First-principles data

BiTeCl (space group #186)
functional: HSE06 hybrid DFT
calculated direct gap Eg^dir: 1.84 eV
observed: band gap = 0.77 eV (an absorption edge that doping may raise slightly, at 5 K, by infrared transmission, on thin flakes)

Cs2Cu2TiSe4 (space group P42/mcm)
functional: HSE06 hybrid DFT
calculated direct gap Eg^dir: 2.69 eV

ZnAl3ZrN5 (space group #160)
functional: HSE06 hybrid DFT
calculated direct gap Eg^dir: 3.19 eV

Cu2HgBr2 (space group #139)
functional: HSE06+D3
calculated direct gap Eg^dir: 2.75 eV
D_calc: 6.68 g/cm3
E_compound − E_competing phases: 132 meV/atom

2H-MoSe2
functional: HSE06 hybrid DFT
calculated direct gap Eg^dir: 1.82 eV
observed: smallest direct gap = 1.47 eV (single crystal, optical absorption)

AlSiP (space group #44)
functional: HSE06 hybrid DFT
calculated direct gap Eg^dir: 2.04 eV
D_calc: 2.32 g/cm3
E_compound − E_competing phases: 109 meV/atom

beta-MnSe
functional: HSE06 hybrid DFT
calculated direct gap Eg^dir: 3.26 eV
observed: MnSe (F-43m): band gap = 3.4 eV (film)

Ba2HfTiO6 (space group #99)
functional: HSE06 hybrid DFT
calculated direct gap Eg^dir: 4.09 eV
calculated Eg (with SOC): 4.05 eV
observed: BaHf0.5Ti0.5O3 (alloy, amorphous): optical gap = 4.6 eV (film, direct allowed transition fit, spectroscopic ellipsometry)